First-principles data

With rigid-ion Morse (force field), we obtain for SnGe2O6 (C2) a mean atomic volume of 18.1 Å³ per atom.

With GGA-PBEsol, we obtain for La₃PbC (#221) a mean atomic volume of 28.1 Å³ per atom.

Calculations on ordered Cd₀.₂₅Hg₀.₂₅Zn₀.₅S (#8) with PET-MAD-S 1.6 (machine-learned potential) yield a mean atomic volume of 22.5 Å³ per atom.

With PET-OMat-S (machine-learned potential), we obtain for ordered Ge₀.₃Si₀.₇ (#160) a mean atomic volume of 21.3 Å³ per atom.

Experiment gives unstrained TiN (Fm-3m) a volume of 9.49 Å³/atom (diffraction). With MEAM (force field), we obtain for rock-salt titanium mononitride (#225) (under uniaxial strain of -0.75% in the [110] direction) a mean atomic volume of 9.5 Å³ per atom.

Calculations on Mn4CoGeC2 (Fmm2) with GGA-PBE yield a mean atomic volume of 9.7 Å³ per atom.

With DFT-LDA, we obtain for chromium sulfur bromide (CrSBr) (#59) (at a pressure of 2 GPa) a mean atomic volume of 19.5 Å³ per atom.

Calculations on FeNiB₂ (#38) (under uniaxial strain of +2.4% in the [010] direction) with DFT-LDA yield a mean atomic volume of 7.6 Å³ per atom.